monoclinic CdHgZnSe3(010) slab (Cm, no. 8), 4.2 Å film / DFT-HSE06 / electron affinity: 3.59 eV
monoclinic CoMnS3(100) slab (P21/m, no. 11), 22.6 Å film / DFT-r2SCAN (remark: doubtful) / surface energy: 0.63 J/m²
SrAlSiH, (11-20) film, about 8 Å thick, with Cl for the outermost H / HISS / ionization energy: 4.71 eV
tetragonal MgLaIrSi2(100) slab (I-4m2, no. 119), 8.2 Å film / vdW-DF2 / computed band gap: 0.00 eV
cubic Mg4SnGeO8 (F-43m, no. 216) / DFT-PBEsol / longitudinal speed of sound in a polycrystal: 7.554 km/s / transverse speed of sound in a polycrystal: 4.142 km/s / elastic Debye temperature: 623.7 K
tetragonal CaPdAgSi2(100) slab (I-4m2, no. 119), 4.2 Å film / DFT-HSE06 / work function: 3.58 eV
triclinic CaGe2O5, point defect Mg(Ca), 1 in 4 / DFT-HSE06 / computed widest gap near the Fermi level: 4.578 eV / computed gap between filled and empty levels: 4.578 eV
monoclinic CuAgGe2P2S2 (Pm, no. 6) / DFT-r2SCAN / density of states within about 0.4 eV of the Fermi level: 0.101 states/eV per atom / energy of mixing from CuGePS and AgGePS in the R3m structure: 20.51 meV/atom
Ta2W4Mo (R-3m) / DFT-r2SCAN / density of states within about 0.4 eV of the Fermi level: 0.386 states/eV per atom
triclinic Cu2HfSe3 (P-1, no. 2) / DFT-r2SCAN / lattice constant a: 3.855 Å / lattice constant b: 6.841 Å / lattice constant c: 9.765 Å
orthorhombic NbMoSSe3 (Pmm2, no. 25), neutral point defect Mo(Nb) (next to 6 Se), 24-atom cell / HSE06+D3(BJ) / density of states within about 0.4 eV of the Fermi level: 0.314 states/eV per atom
scheelite strontium tungstate(101) slab (I41/a, no. 88), 14.8 Å film / vdW-DF-C09 (remark: doubtful: it includes the strain energy of another functional's geometry) / surface energy: 0.84 J/m²
monoclinic Ir3Rh (C2/m, no. 12), neutral point defect V(Ir) (site 2 of 3), 32-atom cell, Ir-rich / PET-OMAD-S (machine-learned potential) / formation energy: 1.79 eV
tetragonal Hf5Ru4Co(101) slab (P4/mmm, no. 123), 6.3 Å film / DFT-HSE06 / computed band gap: 0.00 eV
Zn2In2GaGe (P1) / DFT-r2SCAN (remark: doubtful: the reference from which the result counts may be unsound) / energy of mixing from ZnInGa and ZnInGe in the C2/m structure: -2.636 meV/atom
tetragonal dicobalt germanide(001) slab (P4/nmm, no. 129), 17.5 Å film / DFT-r2SCAN / magnetic moment: 0.86 μB per atom
YScO3 (R-3), (10-11) surface, 9.1 Å film / DFT-HSE06 / computed smallest direct gap: 4.272 eV
cubic TiCr2 (Fd-3m, no. 227), point defect Be(Cr), 1 in 16 / r2SCAN+rVV10 / substitution energy: 0.47 eV
ZrRh (Cmcm) / DFT-PBEsol / volume: 17.6 Å³ per atom; vs measured: ZrRh (Pm-3m): volume = 17.24 Å³/atom (diffraction)
Sc2TeS (P63/mmc), neutral O interstitial, 32-atom cell / DFT-r2SCAN / density of states within about 0.4 eV of the Fermi level: 0.413 states/eV per atom
L12-ordered Fe3Pt / DFT-r2SCAN / volume: 13.1 Å³ per atom; vs measured: volume = 12.97 Å³/atom (diffraction)
tetragonal V8Ru(110) slab (I4/mmm, no. 139), 18.8 Å film / DFT-r2SCAN / mean distance to the nearest neighbour: 2.539 Å / distance between the film's outermost nuclei: 16.73 Å / shortest distance between two atoms: 2.517 Å
tetragonal Tl2AlGaSe4 (I-42m, no. 121) / DFT-PBEsol / volume: 25.2 Å³ per atom
tetragonal Pb3Sn2S3Se2(110) slab (I4mm, no. 107), 8.9 Å film / DFT-HSE06 / surface energy: 0.19 J/m²
orthorhombic bismuth selenoiodide (Pnma, no. 62), point defect Br(I), 1 in 8 / DFT-r2SCAN / substitution energy: -0.35 eV
ordered Mg2In2.5Ga0.5, slab model of the (001) surface, about 14 Å thick (on the ordered crystal's own axes), with Hg for the outermost In / DFT-r2SCAN (remark: doubtful) / density of states within about 0.2 eV of the Fermi level: 0.378 states/eV per atom
orthorhombic Cu2CoPbSe4 (Fmm2, no. 42) / DFT-r2SCAN / magnetic moment: 0.30 μB per atom
rhombohedral Co2Cu5Al (R-3m, no. 166) / DFT-r2SCAN / formation energy: 0.06 eV per atom
tetragonal AgZn2AlSe4(100) slab (I-42m, no. 121), 5.8 Å film / HISS / computed smallest direct gap: 2.655 eV
monoclinic In4AlN2As3 (Cm, no. 8), point defect Sn(In) (next to 4 As), 1 in 12 / vdW-DF-cx / density of states within about 0.4 eV of the Fermi level: 0.116 states/eV per atom
monoclinic Ga3Al2P2As3 (Cm, no. 8), neutral point defect V(As) (next to 3 Al and 1 Ga), 30-atom cell / DFT-HSE06 (remark: doubtful: a hybrid seldom loses a moment, so this one has probably kept a false state from its start) / computed widest gap near the Fermi level: 1.136 eV / computed gap between filled and empty levels: 0.000 eV / net spin moment of the cell: 0.000 μB / largest spin moment on one atom: 0.000 μB
monoclinic CaH4SeO6 (C2/c, no. 15) / DFT-PBEsol / median energy of the optical transitions: 9.906 eV